First-principles data

When YRh2NiB [P4/mmm] (-1% uniaxial strain along [100]) is calculated with DFT-HSE06 (remark: without LO-TO splitting), the highest zone-center phonon is 536 cm⁻¹.
When CuGa3P2Se2 [P-4m2] is calculated with DFT-PBEsol (remark: without LO-TO splitting), the highest zone-center phonon is 364 cm⁻¹.
When V3Mo2 [R-3m] (-2.25% uniaxial strain along [0001]) is calculated with DFT-HSE06 (remark: without LO-TO splitting), the highest zone-center phonon is 287 cm⁻¹.
When HfSnGe2O8 [Cm] is calculated with HSE03 (remark: without LO-TO splitting), the highest zone-center phonon is 815 cm⁻¹.
We ran vdW-DF-cx on NiO2 [P63mc] (+1.5% (0001) biaxial strain) (remark: doubtful: it relaxed to a cell whose proportions differ from the given one's by over 8%; without LO-TO splitting) and found that its highest zone-center phonon is 642 cm⁻¹.
When HfZrS2Se2 [Cm] is calculated with r²SCAN+D3(BJ) (remark: without LO-TO splitting), the highest zone-center phonon is 310 cm⁻¹.
We ran SG4 on TaP [I41md] (-0.8% uniaxial strain along [110]) (remark: without LO-TO splitting) and found that its highest zone-center phonon is 412 cm⁻¹. In the lab, unstrained TaP (non-centrosymmetric body-centred tetragonal (NbAs type), I41md) shows a highest zone-centre phonon of 410.9 cm⁻¹ (single crystal, 300 K, polarized micro-Raman).
We ran PET-MAD-S 1.6 (machine-learned potential) on CsMgTlF4 [I4mm] (remark: without LO-TO splitting) and found that its highest zone-center phonon is 482 cm⁻¹.